Calculated properties

Q: What does PBE+D3(BJ) give for a neutral vacancy on the Sn sublattice (site 4 of 4) in rhombohedral SnC (R3m) (supercell size: 32 atoms)?
A: The D(E) averaged from about 0.4 eV below to about 0.4 eV above EF is 0.221 states/eV per atom.

Q: What does HSE06@PBE give for orthorhombic Al2GaP2As (Imm2)?
A: The calculated lowest direct bandgap is 2.241 eV.

Q: What does DFT (PBE) give for trigonal Al3InN2As2 (P3m1)?
A: The cell volume per atom is 18 A^3/atom.

Q: What does PBE+D4 give for the (110) surface of AlSb (F-43m) (17.4 Å film)?
A: The electron affinity χ is 4.3 eV.
Experiment gives it an electron affinity of 3.6 eV ((110) face, photoelectric threshold minus the band gap).

Task: estimate the PET-OMAD-S (machine-learned potential) result for a neutral Bi-on-Ge antisite in rhombohedral GeBiSbS4 (R3m) (28-site supercell, all Δμ = 0 relative to the elemental phases) (remark: doubtful: it includes the strain energy of another functional's geometry).
Answer: ΔEf -0.3 eV

Q: What does DFT (PBEsol) give for monoclinic Fe4Co (C2/m) (remark: doubtful)?
A: The cell volume per atom is 10 A^3/atom.

Task: estimate the r2SCAN meta-GGA result for a B dopant on a Si site (site 1 of 3) in orthorhombic Si3C (Imm2) (with 1.85% boron).
Answer: lattice parameter a 3.366 Å, unit-cell edge length b 11.53 Å, cell length c 6.048 Å, average nearest-neighbor distance at the doped site 1.730 Å and ΔV/V (per-atom volumes) -1.352 %

Task: estimate the MACE-MPA-0 (machine-learned potential) result for a neutral vacancy on the Cd sublattice in zinc blende CdSe (F-43m) (32-atom cell, Se-rich growth conditions).
Answer: ΔEf 0.7 eV

Q: What does DFT-LDA give for a sheet of GeS (R3m) (3 layers) (remark: doubtful)?
A: The electron affinity χ is 5.6 eV.
In experiments on GeS (Pnma), the electron affinity is 4.11 eV (photoemission ionisation energy minus band gap).

Task: estimate the DFT (PBE) result for a Fe dopant on a Cu site (site 3 of 3) in trigonal PtCu5 (P-3m1) (with 20% iron).
Answer: D(E) averaged from about 0.4 eV below to about 0.4 eV above EF 0.816 states/eV per atom

Task: estimate the DFT (PBEsol) result for a rhombohedral In2PBi(11-20) slab (R3m) (d_slab = 8.8 Å).
Answer: mean nearest-neighbour distance 2.631 Å, separation of the film's two opposite outermost atomic planes 7.962 Å and shortest interatomic distance 2.539 Å

Task: estimate the PET-OMat-S (machine-learned potential) result for an orthorhombic Fe2PtNi(110) slab (Pmmm) (d_slab = 6.3 Å).
Answer: surface energy per unit area 1.9 J m⁻²

Q: What does DFT-LDA give for the (11-20) surface of delta-AuSn (P63/mmc) (8.6 Å film)?
A: The D(E) averaged from about 0.4 eV below to about 0.4 eV above EF is 0.449 states/eV per atom.

Task: estimate the DFT (PBE) result for C11b Cr2Al (I4/mmm).
Answer: heat of formation -0.1 eV per atom
In the lab, it shows a formation enthalpy of -32.7 kJ/mol (C11).

Q: What does DFT (PBEsol) give for a Li dopant on a Na site in cubic NaBaSrO6Cl (F-43m) (1 out of 4)?
A: The lattice parameter a is 7.861 Å, the average bond length at the dopant site (6 nearest neighbors) is 2.209 Å and the ΔV/V (per-atom volumes) is -1.240 %.

Task: estimate the DFT (PBE) result for cubic BaCaRu2O6 (Fm-3m).
Answer: heat of formation -1.7 eV per atom

Q: What does PET-MAD-S 1.6 (machine-learned potential) give for a neutral Zn-on-P antisite in chalcopyrite ZnGeP2 (I-42d) (32-atom cell, from the pure elements)?
A: The ΔEf is 2.1 eV.

Task: estimate the DFT (PBE) result for the (110) surface of HfNbCN (P4/mmm) (6.7 Å film) (remark: doubtful).
Answer: D(E) averaged from about 0.2 eV below to about 0.2 eV above EF 0.440 states/eV per atom

Q: What does PET-OMat-S (machine-learned potential) give for In3Al2As4Sb (Cm)?
A: The bulk elastic modulus is 52 GPa.

Task: estimate the r²SCAN+D3(BJ) result for an atomically thin sheet of monoclinic ordered Mg0.5Zn0.5Cl2 (P2/m) (number of layers: 2).
Answer: calculated energy gap 5.2 eV

Task: estimate the DFT-LDA result for S substituting for Se in a sheet of Al2TeSe (1 in 12) (remark: doubtful).
Answer: electron affinity χ 4.0 eV

Q: What does PBE+D3(BJ) give for rhombohedral TiPS3 (R-3) (remark: doubtful)?
A: The magnetic moment is 0.1 Bohr magnetons per atom.

Q: What does DFT (PBE) give for MgZnSe2 (P3m1)?
A: The bulk elastic modulus is 50 GPa.

Task: estimate the r²SCAN+rVV10 result for tetragonal Si5C (I-4m2).
Answer: D(E) averaged from about 0.2 eV below to about 0.2 eV above EF 0.035 states/eV per atom

Task: estimate the DFT-LDA result for an ω-Ti(11-20) slab (d_slab = 6.9 Å) (remark: doubtful: it includes the strain energy of another functional's geometry).
Answer: surface energy per unit area 2.4 J m⁻²
When Ti (P63/mmc) is measured, the mean surface energy is 1.7 J/m².

Task: estimate the MACE-MPA-0+D3(BJ) (machine-learned potential) result for the (010) surface plane of diaspore (HAlO2) (d_slab = 4.3 Å).
Answer: surface energy per unit area 1.8 J m⁻²
Measurements on HAlO2 (boehmite, Cmcm) find a mean surface energy of 0.5 J/m².

Q: What does DFT (PBEsol) give for an atomically thin sheet of HgGeBrCl5?
A: The calculated energy gap is 2.2 eV.

Q: What does HSEsol give for a tetragonal ordered Zr0.5Ti0.5O2(100) slab (I-4m2) (d_slab = 5.9 Å)?
A: The ionization potential (IP) is 7.8 eV.

Q: What does HSE06@PBE give for an atomically thin sheet of gamma-GaSe (number of layers: 3)?
A: The ionization potential (IP) is 5.7 eV.
Measurements on GaSe (P-6m2) find an ionisation energy of 5.4 eV (ultraviolet photoemission in ultrahigh vacuum).

Task: estimate the HSE06@PBE result for a neutral N-on-S antisite in tetragonal CdZnC4N4S4 (I-4) (supercell size: 28 atoms).
Answer: calculated widest band gap in the vicinity of the Fermi level 2.845 eV, calculated E_LUMO − E_HOMO 1.792 eV, net μ_spin per cell 1 μB and largest local spin magnetic moment μ_spin 0.192 μB

Q: What does DFT (PBEsol) give for a neutral S self-interstitial in monoclinic CdZn3S3Se (Cm) (32-site supercell, all Δμ = 0 relative to the elemental phases)?
A: The ΔEf is 1.9 eV.

Q: What does HSE06@PBE give for a rhombohedral ordered AlP0.5As0.5(11-20) slab (R3m) (d_slab = 9.9 Å)?
A: The ionization potential (IP) is 5.9 eV.